Simulation summary

Compound, Symmetry, Case, Functional, Result, experiment
GdRh3C, Pm-3m, -, DFT-PBEsol, magnetic moment 1.40 μB/atom, "saturation moment per atom = 1.402 μB (cubic perovskite, powder, in a saturating field, SQUID magnetometry)"
Rh6FeIr, P-6m2, 1 + 1 superlattice, MACE-MPA-0 (machine-learned potential), formation energy -0.02 eV/atom, -
Y8ON, C2, 1 + 1 superlattice, SevenNet-0 (machine-learned potential), highest zone-centre vibration of the computed cell 487.4 cm⁻¹, -
NaCuMnTeSe, P3m1, 3 + 3 superlattice, DFT-PBEsol, formation energy -0.39 eV/atom, -
AuZn3, I4/mmm, -, PBEsol+D3, density of states within about 0.4 eV of the Fermi level 0.245 states/eV per atom, -
galena (PbS), -, -, DFT-r2SCAN, calculated band gap 0.69 eV, band gap = 0.41 eV (direct)
Pt2Co3Cu3, R-3m, 1 + 1 superlattice, DFT-r2SCAN, magnetic moment 0.82 μB/atom, -
RuCoCuAl, P4mm, -, vdW-DF-cx, magnetic moment 0.32 μB/atom, -